DFT results

Pb$_{3}$S$_{2}$Se (space group #164) by WC => calculated VBM–CBM gap 0.17 eV
rhombohedral indium(III) oxide by r2SCAN => calculated VBM–CBM gap 1.77 eV [experiment: optical gap 3.7 eV (corundum (α))]
NbOBrI (space group #5), two-dimensional crystal, layer count 2 by LDA => calculated VBM–CBM gap 0.70 eV
YPO$_{4}$ (yttrium phosphate), (100) thin film, roughly 10 angstroms thick by PBE0@PBE => calculated VBM–CBM gap 7.56 eV
diamond cubic Si (space group Fd-3m), (110) surface, 3.8 Å film, hydrogen-capped by SCAN => calculated VBM–CBM gap 2.42 eV [experiment: bulk Si (diamond cubic, Fd-3m): band gap 1.1 eV]
GeSnO$_{4}$(010) (space group #65), 9.8 Å thick film by PBEsol => calculated VBM–CBM gap 0.94 eV
MgSiN$_{2}$ (magnesium silicon nitride) (space group #166), (10-10) surface plane, 4.1 Å thick film by HSEsol (remark: doubtful: the step to a band edge, which was taken from another method's bands, may not hold here) => calculated VBM–CBM gap 0.00 eV [experiment: bulk MgSiN2 (wurtzite-type superstructure, orthorhombic, Pna21): band gap 5.6 eV (powder, X-ray absorption and emission spectroscopy)]
Pd$_{2}$SiGe (space group #26) by r2SCAN => calculated VBM–CBM gap 0.00 eV